Q: What does GW (G0W0@LDA) give for cubic CdTe ((001) plane strained biaxially by +2.4%)?
A: The calculated band gap Eg is 0.98 eV.
Measurements on unstrained CdTe (cubic, F-43m) find a band gap of 1.44 eV (direct).

Task: estimate the WC result for rock-salt TbN.
Answer: average Fermi velocity 1.662 10⁵ m/s and highest spin moment of any atom 6.258 Bohr magnetons
Experimentally, TbN (Fm-3m) has an ordered moment of 7 μB (powder, for Tb, neutron diffraction).

Q: What does PBE+D3(BJ) give for rhombohedral Bi2Te2Se (R3m, no. 160) (uniaxial strain ε = +0.8% along [1-100])?
A: The conduction-band effective mass is 0.10 m₀.

Task: estimate the GFN1-xTB (tight binding) result for SiGe (P-3m1) (-4.5% uniaxial strain along [0001], other dimensions held).
Answer: strain-induced change in total energy 23.16 meV/atom and longitudinal stress in uniaxial tension (+) or compression (−) -7.344 GPa

Q: What does LAK give for hexagonal Y2O3 (P-3m1, no. 164)?
A: The calculated direct gap Eg,dir is 5.173 eV.
When Y2O3 (Ia-3) is measured, the band gap is 5.5 eV.

Task: estimate the GGA-PBE result for tetragonal Al-Sn compound Al2Sn (I4/mmm, no. 139).
Answer: ΔEf 0.16 eV/atom

Task: estimate the GGA-PBEsol result for a sheet of HfSSe (-1% biaxial strain in its plane).
Answer: strain-induced change in total energy 2.468 meV/atom and mean in-plane 2D stress (positive = tensile) -0.984 N/m

Task: estimate the mBJ result for BiAlO3 (R3m).
Answer: hole effective mass mh* harmonically averaged over directions 1.528 m₀

Q: What does GGA-PBE give for rhombohedral cobalt zirconium oxide CoZrO3 (R3c, no. 161)?
A: The conduction-band effective mass is 4.97 m₀.

Task: estimate the optB88-vdW result for trigonal SbBAs2 (P-3m1, no. 164).
Answer: average DOS within approximately ±0.2 eV of the Fermi level 0.371 states/eV per atom

Q: What does PW91 give for a two-dimensional structure of gold bromide AuBr?
A: The hole effective mass mh* harmonically averaged over directions is 0.521 m₀ and the mean in-plane stiffness (2D Young's modulus) is 7.94 N/m.

Task: estimate the revPBE result for monoclinic hafnium niobium oxide HfNb3O8 (Cm, no. 8) (fixed HfTi3O8 cell).
Answer: average DOS within approximately ±0.4 eV of the Fermi level 0.335 states/eV per atom

Task: estimate the MACE-MPA-0 (machine-learned potential) result for monoclinic ordered Mg0.125Cd0.375Zn0.5O (Pm, no. 6) (uniaxial strain ε = +0.75% along [001]).
Answer: strain-induced change in total energy 0.282 meV/atom and longitudinal stress in uniaxial tension (+) or compression (−) 0.873 GPa

Q: What does MACE-MPA-0 (machine-learned potential) give for ZrTaW4N6 (P3m1) (+1% biaxial strain in the (0001) plane)?
A: The average volume per atom is 10.6 Å3/atom.

Q: What does MACE-MPA-0+D3(BJ) (machine-learned potential) give for W2Mo2S7Se (P3m1)?
A: The G_Hill is 40.99 GPa, the polycrystalline Young's modulus (Hill) is 102.8 GPa, the C11 is 266.3 GPa, the C12 is 60.66 GPa, the C13 is 16.59 GPa and the C33 is 64.22 GPa.

Task: estimate the r²SCAN result for trigonal Zn3SeTe2 (P3m1, no. 156) ((0001) plane strained biaxially by +1%).
Answer: cell parameter a 4.256 Å, lattice constant c 20.65 Å, calculated density 5.437 g cm⁻³, mean distance to the closest neighbouring atom 2.567 Å, minimum distance from Te to its nearest neighbors 2.626 Å and longest Te–neighbour distance in the first coordination sphere 2.654 Å

Q: What does r2SCAN0 give for Mg3ZnS4 (Pm-3m) (-2.25% biaxial strain in the (001) plane, other dimensions held) (remark: doubtful: the step to a band edge, which was taken from another method's bands, may not hold here)?
A: The calculated direct gap Eg,dir is 2.459 eV.

Q: What does LAK give for Zn7S6Se (Imm2)?
A: The calculated band gap Eg is 2.87 eV.

Q: What does r²SCAN give for tetragonal ordered Ca0.5Sr0.5SnO3 (P4/mmm, no. 123) (remark: doubtful)?
A: The hole effective mass mh* harmonically averaged over directions is 1.033 m₀.

Q: What does GGA-PBE give for Sc3In2N5 (R-3m)?
A: The bulk modulus is 183 GPa.

Task: estimate the GGA-PBE result for orthorhombic ordered InP0.25As0.75 (Pmm2, no. 25) ((001) plane strained biaxially by +1.2%) (remark: without LO-TO splitting).
Answer: ω_max(Γ) 284 cm⁻¹

Task: estimate the GGA-PBE result for LaPb3 (Pm-3m) (on the lattice of LaSn3).
Answer: mean distance to the closest neighbouring atom 3.408 Å and mean bond length between the Pb site and its 12 nearest neighbours 3.408 Å

Q: What does r²SCAN give for orthorhombic Fe-Co-Ni compound Fe6Co5Ni (Cmmm, no. 65) ((001) plane strained biaxially by +1%)?
A: The longest Co–neighbour distance in the first coordination sphere is 2.474 Å and the strain perpendicular to the (001) plane is -1.066 %.

Q: What does GGA-PBEsol give for rhombohedral cobalt gallium germanide Co4GaGe3 (R3, no. 146) ((11-20) plane strained biaxially by -2%)?
A: The total magnetic moment per atom is 0.12 μB/atom.

Task: estimate the HSEsol result for tetragonal LiBGeO4 (I-4, no. 82).
Answer: calculated band gap Eg 6.71 eV

Task: estimate the SevenNet-0 (machine-learned potential) result for monoclinic indium gallium aluminum phosphide InGaAlP3 (Cm, no. 8) (uniaxial strain ε = -4.5% along [010]).
Answer: average volume per atom 22.1 Å3/atom

Q: What does GGA-PBEsol give for tetragonal Li3AgH8N4 (I-4, no. 82) ((001) plane strained biaxially by +1.5%)?
A: The cell parameter a is 4.949 Å, the lattice constant c is 11.00 Å, the calculated density is 2.377 g cm⁻³, the mean distance to the closest neighbouring atom is 1.312 Å, the minimum distance from Ag to its nearest neighbors is 2.399 Å and the longest Ag–neighbour distance in the first coordination sphere is 2.729 Å.

Q: What does GGA-PBEsol give for CoLi6Cl8 Suzuki phase ((111) plane strained biaxially by -0.8%) (remark: doubtful: the average over energy may be far from the value at the Fermi level itself, and can even change the other way)?
A: The average DOS within approximately ±0.4 eV of the Fermi level is 0.261 states/eV per atom and the spin polarization ratio near the Fermi energy is -94.94 %.

Task: estimate the PBE+U result for cubic SbNi3F12 (Im-3m, no. 229).
Answer: average volume per atom 15.2 Å3/atom

Task: estimate the TPSS result for monoclinic vanadium tungsten titanium oxide V2WTiO8 (Pm, no. 6).
Answer: total magnetic moment per atom 0.27 μB/atom

Q: What does GGA-PBE give for orthorhombic ordered Ba0.5Ca0.5SnO3 (Imm2, no. 44)?
A: The conduction-band effective mass is 0.33 m₀.

Task: estimate the GGA-PBEsol result for tetragonal Fe-Pt-Ni compound Fe5Pt3Ni2 (P4/mmm, no. 123) (external pressure of 5 GPa).
Answer: average volume per atom 12.2 Å3/atom